With rev-vdW-DF2, we obtain for Hf3VS8 in R-3m a cell volume per atom of 21.4 Å3/atom. With HSE, we obtain for Co2Ru4Ni6Cu3 in C2/m (-2.25% uniaxial strain along [010]) (remark: doubtful: the cells may be in different spin or electronic states, so their differences needn't come from the stated change) a cell volume per atom of 12.2 Å3/atom. Calculations on Cu4RhTa in F-43m, no. 216 with SevenNet-l3i5 (machine-learned potential) yield a cell volume per atom of 12.8 Å3/atom. With r²SCAN, we obtain for VPbO2H in P4/mmm, no. 123 a cell volume per atom of 11.7 Å3/atom. Calculations on Sn3PtS7Te in R3m (+1% uniaxial strain along [0001]) with GGA-PBEsol yield a cell volume per atom of 24.0 Å3/atom. With rev-vdW-DF2, we obtain for Sb2STe2 in R-3m, no. 166 a cell volume per atom of 29.7 Å3/atom. With r²SCAN, we obtain for SrSbS4 in P-1, no. 2 (-1.5% isotropic strain within the (001) plane) a cell volume per atom of 25.4 Å3/atom. Calculations on SrCuAs in P63/mmc with vdW-DF-C09 yield a cell volume per atom of 21.7 Å3/atom. Calculations on ordered AlAs0.75Sb0.25 in R3m, no. 160 (-2% strain applied along the [0001] axis) with LAK yield a cell volume per atom of 24.9 Å3/atom. Calculations on Al2O3 in P6_3/mmc, no. 194 with GGA-PBEsol yield a cell volume per atom of 9.1 Å3/atom. In the lab, Al2O3 (R-3c) shows a volume of 8.47 Å³/atom (diffraction). With GGA-PBEsol, we obtain for Pb2NbIrO6 in Fm-3m a cell volume per atom of 12.7 Å3/atom. With r²SCAN, we obtain for AlGa4BAs6 in P3m1, no. 156 (+1% isotropic strain within the (11-20) plane) a cell volume per atom of 21.6 Å3/atom. With PET-MAD-S 1.6 (machine-learned potential), we obtain for Ba2Pt2Pd2P3 in I-4m2 a cell volume per atom of 20.3 Å3/atom. With r²SCAN, we obtain for Ti3Ni4Ge4 in Immm (at 3 GPa) a cell volume per atom of 13.5 Å3/atom. Calculations on Ag4Pd4Mg in I4/mmm, no. 139 with MACE-MPA-0 (machine-learned potential) yield a cell volume per atom of 16.6 Å3/atom. Calculations on BaAg2Si in R3m with MACE-MPA-0 (machine-learned potential) yield a cell volume per atom of 26.5 Å3/atom. With GGA-PBEsol, we obtain for Cu2SrSe4 in I4_1/a, no. 88 a cell volume per atom of 23.9 Å3/atom. With vdW-DF2, we obtain for Ga2TeSe in P63mc a cell volume per atom of 32.3 Å3/atom. With DFT-LDA, we obtain for GeBi2Se4 in I-4m2, no. 119 a cell volume per atom of 26.2 Å3/atom. With GGA-PBEsol, we obtain for HgCu2SiO4 in Pmn2_1, no. 31 a cell volume per atom of 11.8 Å3/atom. With vdW-DF2, we obtain for HfSeBr2 in R3m, no. 160 a cell volume per atom of 33.2 Å3/atom. With HSE06+D3(BJ), we obtain for C8H6F3NO in P-1 (at 1.5 GPa) a cell volume per atom of 9.1 Å3/atom. Experimentally, C8H6F3NO (P-1) at ambient pressure has a volume of 10.30 Å³/atom (150 K, diffraction). Calculations on BeCN2 in I-42d, no. 122 (+1.5% isotropic strain within the (001) plane) with r²SCAN yield a cell volume per atom of 9.6 Å3/atom. Calculations on Nb5Si3 in I4/mcm, no. 140 (+1.5% strain applied along the [100] axis) with GGA-PBEsol yield a cell volume per atom of 15.9 Å3/atom. Experimentally, unstrained Nb5Si3 (I4/mcm) has a volume of 16.03 Å³/atom (diffraction). Calculations on Rh4MnTi5 in P4/mmm, no. 123 with HSE03 yield a cell volume per atom of 14.3 Å3/atom. With GGA-PBEsol, we obtain for AlCd2AgSe4 in Cm, no. 8 (-3% strain applied along the [100] axis) a cell volume per atom of 25.8 Å3/atom. With PET-OMat-S+D3(BJ) (machine-learned potential), we obtain for CH6BF4N3 in R3m, no. 160 a cell volume per atom of 9.3 Å3/atom. Experiment gives it a volume of 9.73 Å³/atom (diffraction). Calculations on V4BaO9 in Pmmn, no. 59 with r²SCAN yield a cell volume per atom of 12.0 Å3/atom. As measured, V4BaO9 (P2/c) has a volume of 11.66 Å³/atom (100 K, diffraction). With rVV10, we obtain for TiWS2Se2 in P-3m1 a cell volume per atom of 20.6 Å3/atom. With PET-MAD-S 1.6 (machine-learned potential), we obtain for SnZrS2Se2 in Cm, no. 8 a cell volume per atom of 25.5 Å3/atom. With HISS, we obtain for Zn8Pd3 in C2/m, no. 12 a cell volume per atom of 14.2 Å3/atom. Calculations on CuCo7 in Fm-3m, no. 225 with EAM (force field) yield a cell volume per atom of 11.2 Å3/atom.